Computed values

Q: What does HSE06@PBE give for a 2D slab of MgZnCl4 (C2/m) (1-layer-thick film)?
A: The calculated band gap Eg is 6.06 eV.

Task: estimate the DFT (PBEsol) result for lithium replacing cadmium in MgCdSSe (P3m1) (1 out of 9).
Answer: cell parameter a 4.154 Å, unit cell dimension c 6.723 Å, average distance from the dopant site to its 4 nearest neighbors 2.479 Å and ΔV_atom/V_atom -0.907 %

Q: What does DFT (PBEsol) give for SnGe2C3 (Imm2)?
A: The cell parameter a is 3.329 Å, the cell parameter along the b axis is 10.01 Å, the unit cell dimension c is 4.731 Å, the mass per unit volume is 6.321 g/cm³, the ⟨dNN⟩ is 2.003 Å and the shortest distance between non-H atoms is 1.972 Å.

Task: estimate the DFT (PBE) result for SnGe2S4O2 (P1).
Answer: enthalpy of formation -0.57 eV/atom

In experiments on Fe (Im-3m), the volume is 11.77 Å³/atom (300 K, diffraction).
Task: estimate the AM05 result for bcc iron.
Answer: V/N 10.8 Å³ per atom

Task: estimate the DFT (PBEsol) result for In6GaP2As5 (Cm).
Answer: cell parameter a 7.316 Å, cell parameter along the b axis 4.224 Å and unit cell dimension c 24.26 Å

Q: What does DFT (PBEsol) give for fluorine replacing oxygen in BaReO3 (Pm-3m) (1 out of 24)?
A: The mean density of states in a window of roughly ±0.4 eV centred on EF is 0.556 states/eV per atom.

Q: What does hybrid DFT (HSE06) give for the InAlN2 (110) surface (I-42d) (d_slab = 9.9 Å)?
A: The EA is 3.78 eV.

Q: What does DFT (r2SCAN) give for Ga2AlAsSb2 (F222)?
A: The calculated band gap Eg is 0.00 eV.

Q: What does revTPSS give for carbon replacing nitrogen in Al3NO3 (R-3m) (1 out of 4) (remark: doubtful)?
A: The net magnetic moment of the simulation cell (spin only) is 1 μB.

Task: estimate the DFT (PBEsol) result for a (110)-oriented surface of copper indium telluride (CuInTe2) (I-42d) (d_slab = 8.9 Å).
Answer: EA 4.10 eV

Task: estimate the DFT (PBE) result for R8 silicon (R-3).
Answer: cell parameter a 9.461 Å and unit cell dimension c 5.664 Å